DFT results

ZrTaAlC (space group P63mc) / r2SCAN / volume: 15.6 Å³ per atom
tetragonal Pd5Au (space group P4/mmm) / PBEsol / volume: 15.0 Å³ per atom
monoclinic MgCd3Zn2Te6 (space group Cm) / HSE06 / volume: 32.9 Å³ per atom
tetragonal LaCuAuGe2 (space group I-4m2) / SevenNet-0 (machine-learned potential) / volume: 19.9 Å³ per atom
trigonal ScAl2Si2 (space group P-3m1) / LDA / volume: 17.8 Å³ per atom
C (space group P6/mmm) / r²SCAN+rVV10 / volume: 9.3 Å³ per atom; vs measured: C (Fd-3m): volume 5.67 Å³/atom (283 K, diffraction)
monoclinic La7YO12 (space group Pm) / HSE06 / volume: 15.4 Å³ per atom
orthorhombic Ag2CdSnSe4 (space group Fmm2) / PBEsol / volume: 27.3 Å³ per atom
monoclinic Mg2Hg2TeSe3 (space group Pm) / WC / volume: 28.4 Å³ per atom
hexagonal Cu12AlSn3 (space group P-6m2) / PET-OMat-S (machine-learned potential) / volume: 13.9 Å³ per atom
Mo3Cr (space group P4/mmm) / r2SCAN / volume: 14.6 Å³ per atom
CsGaBiH (space group P3m1) / HISS+SOC (remark: doubtful: the k-mesh, or the interpolation on it, may be too coarse) / volume: 30.1 Å³ per atom
RhNiZn2 (space group Fm-3m) / PET-OMat-S (machine-learned potential) / volume: 13.0 Å³ per atom
monoclinic Hf4ZrS4Se6 (space group Cm) / PET-OMat-S+D3(BJ) (machine-learned potential) / volume: 23.3 Å³ per atom
Ga6AlBN4As4 (space group P1) / PET-OMat-S (machine-learned potential) / volume: 16.1 Å³ per atom
CaYZn4 (space group Immm) / PET-OMat-S (machine-learned potential) / volume: 21.0 Å³ per atom